First-principles data

Calculations on orthorhombic CdCaAsI in Pmm2 with HSE06@PBE yield a calculated band gap of 1.67 eV.
Calculations on orthorhombic HgCsBr3 in Amm2 (under an applied pressure of 0.5 GPa) with PET-OMat-S (machine-learned potential) yield a relative enthalpy ΔH vs. the Pm-3m polymorph of -0.62 meV atom⁻¹.
Calculations on WSiC2 in P3m1 with DFT-PBE yield a density of 8.351 g cm⁻³, an avg. NN distance rNN of 1.948 angstrom, a lattice constant a of 3.118 angstrom, a lattice constant c of 11.15 angstrom and an average W-site bond length (4 nearest neighbors) of 2.051 angstrom.
With DFT (LDA), we obtain for tetragonal NbTaAl2Pb4O12 in I4/mmm (in the unit cell of Ba4Al2TaNbO12) a calculated lowest direct bandgap of 1.287 eV.
With PET-OMat-S (machine-learned potential), we obtain for MgSb2TiS6 in R3 an E_f of -0.75 eV atom⁻¹.
Calculations on monoclinic GeSi5N8 in Pm (biaxial ε∥ = -1%, (001) plane) with DFT-PBEsol yield a lattice constant a of 7.601 angstrom, a lattice parameter b of 2.909 angstrom, a lattice constant c of 7.727 angstrom, a density of 3.625 g cm⁻³, an avg. NN distance rNN of 1.736 angstrom and a shortest Si–X distance (X in the first shell) of 1.720 angstrom.
With DFT-PBE, we obtain for PdSi2 in P63/mmc a mean atomic volume of 15.3 Å3/atom.
With DFT-r2SCAN, we obtain for tetragonal InAgI2 in I4/mcm (biaxial ε∥ = -1%, (110) plane) a lattice strain Δd/d0 of the (110) planes of 0.878 %.
With DFT-PBEsol, we obtain for tetragonal BiScO2Te in I4mm a calculated lowest direct bandgap of 1.635 eV.
With RPBE+D3, we obtain for tetragonal LiKH2Se2 in P-4m2 a mean atomic volume of 22.8 Å3/atom.
With PBE+D3(BJ), we obtain for 1T-PtSe2 a lattice constant a of 3.773 angstrom, a lattice constant c of 4.806 angstrom, a density of 9.894 g cm⁻³, an avg. NN distance rNN of 2.526 angstrom, a shortest Pt–X distance (X in the first shell) of 2.526 angstrom and a maximum first-shell bond length around platinum of 2.526 angstrom. As measured, it has a = 3.73, c = 5.07 Å (CdI2 type, X-ray diffraction) and a density of 9.53 g/cm³.
With DFT-PBE, we obtain for half-Heusler MnPtSn in F-43m (+2% biaxial strain in the (111) plane) a DOS within ~0.2 eV of EF of 0.615 states/eV per atom, an average Fermi velocity of 5.128 10⁵ m/s, a spin polarisation in the vicinity of the Fermi level of -21.29 % and a maximum spin magnetic moment on a single atom of 3.683 μ_B. When unstrained MnPtSn (cubic half-Heusler, F-43m) is measured, the ordered moment is 3.52 μB (for Mn, 2 K, powder neutron diffraction).
With PBE+D3(BJ), we obtain for monoclinic Mo2WS4Se2 in Cm (remark: doubtful) an electron effective mass of 0.58 m_0.
Calculations on tetragonal Fe in I4/mmm ([100], [001] shear strain component = +2.25%) with DFT-PBE yield a DOS within ~0.4 eV of EF of 1.283 states/eV per atom, a maximum spin magnetic moment on a single atom of 1.588 μ_B, a strain energy of 2.728 meV atom⁻¹ and a stress in shear of 3.682 GPa. As measured, unstrained Fe (γ, Fm-3m) has an ordered moment of 0.7 μB (for Fe, neutron diffraction).
With BLYP, we obtain for SrAgSH in P4/nmm (on the lattice of SrAgSF) an electron effective mass of 0.28 m_0.
Calculations on monoclinic NiPdPt2Ge4 in Pm with DFT-PBEsol yield a DOS within ~0.2 eV of EF of 0.289 states/eV per atom.
Calculations on tetragonal TiZrNbHfO8 in I-4 (biaxial ε∥ = +1.2%, (001) plane) with DFT-PBE yield a lattice strain Δd/d0 of the (001) planes of -0.770 %.
With DFT-PBEsol, we obtain for AuHg in P63/mmc (on the lattice of AuSn) a DOS within ~0.2 eV of EF of 0.243 states/eV per atom and an average Fermi velocity of 11.47 10⁵ m/s.
Calculations on monoclinic MnTl2Cs2O4 in P21/m with PBE+U yield an E_f of -1.42 eV atom⁻¹.
With PBE+D3(BJ), we obtain for rhombohedral Ca2C in R-3m (in the unit cell of Ca2N) a DOS within ~0.2 eV of EF of 1.425 states/eV per atom and an average Fermi velocity of 1.514 10⁵ m/s.
With PET-OMat-S (machine-learned potential), we obtain for rhombohedral SnAgPd3 in R3m an E_f of 0.00 eV atom⁻¹.
With DFT-PBEsol, we obtain for rhombohedral CrAgS2 in R3m (+1.5% [1-100] uniaxial strain, lateral dimensions fixed) (remark: doubtful) an electron effective mass of 0.69 m_0.
With DFT-PBEsol, we obtain for trigonal AlInN2 in P3m1 (biaxial ε∥ = +1.6%, (0001) plane) (remark: without LO-TO splitting) a highest optical phonon frequency at Γ of 692 cm^-1.
Calculations on rock-salt YN with DFT-PBE yield a mean atomic volume of 14.8 Å3/atom. As measured, it has a volume of 14.65 Å³/atom (diffraction).
Calculations on a sheet of VSn2S6 (+2% biaxial strain in its plane) with DFT-PBEsol yield an avg. NN distance rNN of 2.463 angstrom, a geometric thickness (center to center of the outermost atoms) of 2.963 angstrom, a shortest Sn–X distance (X in the first shell) of 2.546 angstrom and a maximum first-shell bond length around tin of 2.626 angstrom.
Calculations on monoclinic CuW2Ti2 in Cm (uniaxially strained by -1% along [010]) with EAM (force field) (remark: doubtful: it relaxed to a cell whose proportions differ from the given one's by over 8%) yield a mean atomic volume of 15.9 Å3/atom.
Calculations on HfTiNbN3 in P3m1 with DFT (LDA) yield a DOS within ~0.2 eV of EF of 0.369 states/eV per atom.
With DFT-PBE, we obtain for orthorhombic NbTaO5 in Pmn21 (biaxial ε∥ = +0.8%, (001) plane) a lattice constant a of 3.891 angstrom, a lattice parameter b of 3.982 angstrom, a lattice constant c of 12.97 angstrom, a density of 5.846 g cm⁻³, an avg. NN distance rNN of 1.884 angstrom and a shortest Ta–X distance (X in the first shell) of 1.846 angstrom.
Calculations on cubic WS3 in Pm-3m (+2.4% biaxial strain parallel to (111), zero out-of-plane strain) with DFT-r2SCAN yield an avg. NN distance rNN of 2.371 angstrom, a shortest W–X distance (X in the first shell) of 2.371 angstrom and a maximum first-shell bond length around tungsten of 2.371 angstrom.
Calculations on hexagonal ScB3N4 in P-6m2 with rev-vdW-DF2 yield a density of 2.556 g cm⁻³, an avg. NN distance rNN of 1.657 angstrom, a lattice constant a of 2.870 angstrom, a lattice constant c of 12.15 angstrom and an average Sc-site bond length (3 nearest neighbors) of 1.657 angstrom.
Calculations on orthorhombic CrCTe in Pmn21 (biaxial ε∥ = -1%, (010) plane) with DFT-PBE yield a total magnetic moment per atom of 0.73 μ_B/atom.
Calculations on rhombohedral MgS in R3m with DFT (LDA) yield a structural energy difference relative to the P63mc form of -1.44 meV atom⁻¹.